DFT results

At the r2SCANh level, bismuth platinate in Fd3̄m shows a computed direct band gap of 1.99 eV, a mass density of 10.92 g/cm³ and a formation energy ΔE_cp relative to the most competing phases of 5 meV atom⁻¹.
At the r²SCAN level, Ti₂O₉P₂ in C2/m shows a volume of 11.5 A^3/atom. In the lab, Ti2O9P2 (P-1) shows a volume of 14.88 Å³/atom (diffraction).